First-principles data

Calculations on ordered Sn0.25Si0.75 [P-4m2, #115] with DFT (PBEsol) yield a volume of 18.1 Å³ per atom.

Calculations on ordered In0.375Ga0.125Al0.5 [Pm, #6] with PET-OMat-S (machine-learned potential) yield a volume of 21.2 Å³ per atom.

With DFT (PBEsol), we obtain for Ni3Ga4 [C2/m, #12] a volume of 14.1 Å³ per atom. In experiments on Ni3Ga4 (Ia-3d), the volume is 13.27 Å³/atom (diffraction).

Calculations on Cs4NaLiCo2F12 [R3m, #160] with r2SCAN meta-GGA yield a volume of 16.4 Å³ per atom.

With PET-MAD-S 1.6 (machine-learned potential), we obtain for Th3ScAs4 [Pm-3m] a volume of 25.9 Å³ per atom.

Calculations on ordered Al0.25Ga0.75N [Pm-3m, #221] with PET-OMat-S (machine-learned potential) yield a volume of 9.4 Å³ per atom.

With r2SCAN meta-GGA, we obtain for hafnium germanate [Cmmm, #65] a volume of 11.0 Å³ per atom. In experiments on HfGeO4 (I41/a), the volume is 10.34 Å³/atom (diffraction).

With r2SCAN meta-GGA, we obtain for thorite (thorium(IV) silicate) a volume of 13.5 Å³ per atom. In the lab, ThSiO4 (I41/amd) shows a volume of 13.43 Å³/atom (diffraction).

Calculations on ordered InP0.5As0.5 [Pmn2_1, #31] with DFT (PBEsol) yield a volume of 26.7 Å³ per atom.

With PET-OMAD-S+D3(BJ) (machine-learned potential), we obtain for ScAlTaVO8 [I-4, #82] a volume of 9.7 Å³ per atom.

Calculations on HfTa2Nb3N6 [Pm, #6] with SevenNet-l3i5 (machine-learned potential) yield a volume of 11.0 Å³ per atom.

Calculations on Hf2TiNiSi4 [Pm, #6] with DFT (PBEsol) yield a volume of 15.3 Å³ per atom.

Calculations on Ta3Nb2Si2C3 [Imm2, #44] with optB88-vdW yield a volume of 13.6 Å³ per atom.

With GFN1-xTB (tight binding), we obtain for Sn4Ge10SiC [Pm] a volume of 23.3 Å³ per atom.

With DFT (PBE), we obtain for InGa2Al3Sb6 [C2] a volume of 31.1 Å³ per atom.

With PET-OMat-S (machine-learned potential), we obtain for hexagonal diamond elemental tin [P6_3/mmc, #194] a volume of 36.8 Å³ per atom. In the lab, Sn (I41/amd) shows a volume of 27.05 Å³/atom (diffraction).

Calculations on IrCoGeSi [P2_1, #4] with PET-OMAD-S (machine-learned potential) yield a volume of 12.6 Å³ per atom.

With r2SCAN meta-GGA, we obtain for ilmenite lithium metaniobate a volume of 11.1 Å³ per atom. Experiment gives LiNbO3 (R-3) a volume of 11.26 Å³/atom (diffraction).

Calculations on ordered Al0.5Ga0.5P [P-4m2, #115] with MACE-MPA-0 (machine-learned potential) yield a volume of 20.8 Å³ per atom.

Calculations on wurtzite cadmium(II) sulfide [P6_3mc, #186] with DFT (PBE) yield a volume of 26.2 Å³ per atom. Experimentally, it has a volume of 25.12 Å³/atom (diffraction).

Calculations on CsCl-type TiZn with DFT (PBEsol) yield a volume of 14.9 Å³ per atom.

With r2SCAN+rVV10, we obtain for molybdenum(IV) telluride [P2_1/m, #11] a volume of 26.1 Å³ per atom. As measured, MoTe2 (P63/mmc) has a volume of 24.96 Å³/atom (diffraction).

With DFT (PBE), we obtain for Ga4AlSb3As2 [Imm2, #44] a volume of 27.4 Å³ per atom.

With DFT (PBEsol), we obtain for Li4CuAg3S4 [I-42m, #121] a volume of 16.5 Å³ per atom.